CuOCl [Pna2_1] was studied in LDA, where its E_form equals -0.6 eV per atom.
Hf3C2 (hafnium carbide) [P4/mbm] was studied in HSE06 (remark: doubtful: it includes the strain energy of another functional's geometry), where its E_form equals -0.3 eV per atom.
Within r2SCAN, AgCd2AlSe4 (silver cadmium aluminum selenide) [Cm] is found to have an E_form of -0.7 eV per atom.
Within r2SCAN, Cu2SiSe3 [Cmc2_1] is found to have an E_form of -0.4 eV per atom.
In the lab, Cu2ZnSnS4 (I-4) shows a formation enthalpy of -468 kJ/mol, or -0.606 eV per atom (at 298 K, by reaction calorimetry from simple sulphides). Cu2ZnSnS4 [Ama2] was studied in r2SCAN, where its E_form equals -0.5 eV per atom.
Ti4AlGaC2 (titanium aluminum gallium carbide) [P-6m2] was studied in LDA, where its E_form equals -0.8 eV per atom.
Mg2PbSe2Te [P3m1] was studied in PBEsol, where its E_form equals -0.9 eV per atom.
Within WC, CrPt [Pmma] (remark: not the ground state; doubtful: it includes the strain energy of another functional's geometry) is found to have an E_form of -0.2 eV per atom.
Cd4SnSe4Te [R3m] was studied in rev-vdW-DF2, where its E_form equals -0.4 eV per atom.
intermetallic CrAg7 [I4/mmm] was studied in PBEsol (remark: not the ground state), where its E_form equals 0.2 eV per atom.
InAl7As7P [Cm] was studied in PET-OMat-S (machine-learned potential), where its E_form equals -0.5 eV per atom.
Within SCAN, NiAgCuAl [Pmmm] (remark: doubtful: it includes the strain energy of another functional's geometry) is found to have an E_form of -0.2 eV per atom.
C5H4N2O3Te2 [P-1] was studied in HSE06+D3(BJ), where its E_form equals -0.2 eV per atom.
Within PBEsol, SnCdAg2S2Se2 [P1] is found to have an E_form of -0.2 eV per atom.
Within rSCAN, RuSbP [Pmn2_1] is found to have an E_form of -0.4 eV per atom.
WPtTe4 (tungsten platinum telluride) [P2/m] was studied in LDA (remark: doubtful: it includes the strain energy of another functional's geometry), where its E_form equals 0.0 eV per atom.
C4H9Cl2F3O3PTeSb [P21/c] was studied in r2SCAN+D3(BJ), where its E_form equals -0.7 eV per atom.
Within r2SCAN, CaZnO2 (calcium zinc oxide) [Pmmn] is found to have an E_form of -2.4 eV per atom.
SnGe12C3 [Pm] was studied in r2SCAN, where its E_form equals 0.5 eV per atom.
Within SevenNet-l3i5 (machine-learned potential), Sc3RuIr2Ga3 [P-62m] is found to have an E_form of -0.8 eV per atom.
Within r2SCAN, Li2MgCl4 [Cmmm] is found to have an E_form of -2.1 eV per atom.
full-Heusler Ir2MnSi was studied in OFR2, where its E_form equals -0.4 eV per atom.
Within PBEsol+D3, CuPt-ordered InGaSb2 [R3m] (remark: doubtful: it includes the strain energy of another functional's geometry) is found to have an E_form of -0.1 eV per atom.
intermetallic Ag7Cu3 [C2/m] was studied in PET-OMat-S (machine-learned potential), where its E_form equals 0.0 eV per atom.